r²SCAN gives Ni3Pt6Nb2Sc (space group No. 12) a cell volume per atom of 14.6 A^3/atom. In experiments on TiSe (P63/mmc), the volume is 17.06 Å³/atom (diffraction). rMS-RPBEl predicts that TiSe (space group No. 194) has a cell volume per atom of 17.1 A^3/atom. GGA-PBEsol gives Hg4SeTe3 (space group No. 115) (remark: doubtful: two programs disagree under PBEsol) a cell volume per atom of 33.0 A^3/atom. WC gives AlWBa2O6 (space group No. 225) a cell volume per atom of 12.4 A^3/atom. r²SCAN gives GaAl3N4 (space group P-4m2) (+1% biaxial strain in the (100) plane) a cell volume per atom of 10.8 A^3/atom. HSE predicts that IrLiRb2Br6 (space group No. 164) has a cell volume per atom of 31.6 A^3/atom. r²SCAN predicts that MgZnS2 (space group P3m1) (at 4 GPa) has a cell volume per atom of 20.0 A^3/atom. PET-OMat-S+D3(BJ) (machine-learned potential) predicts that Zn3CdMgO5 (space group No. 160) has a cell volume per atom of 12.9 A^3/atom. GGA-PBEsol predicts that InGaAu2Ba (space group No. 22) has a cell volume per atom of 24.1 A^3/atom. r²SCAN gives AlMoB4 (space group No. 191) a cell volume per atom of 8.6 A^3/atom. r²SCAN gives Ta2La4Na2S11O (space group No. 1) (at 3 GPa) a cell volume per atom of 21.6 A^3/atom. Experiment gives unstrained Bi2O2Se (I4/mmm) a volume of 18.49 Å³/atom (diffraction). HISS gives Bi2O2Se (space group No. 139) (under biaxial strain of +2% in the (100) plane) a cell volume per atom of 18.6 A^3/atom. GGA-PBEsol predicts that BaSn2Ge2 (space group I4/mmm) has a cell volume per atom of 27.6 A^3/atom. GGA-PBEsol predicts that Ga2Ag2LaSr (space group No. 164) (uniaxial [11-20] strain of +2.4%) has a cell volume per atom of 24.1 A^3/atom. PET-OMat-S (machine-learned potential) gives Pt5Au4 (space group I4/mmm) a cell volume per atom of 16.6 A^3/atom. SevenNet-l3i5 (machine-learned potential) gives VWTa2C4 (space group No. 25) a cell volume per atom of 10.7 A^3/atom.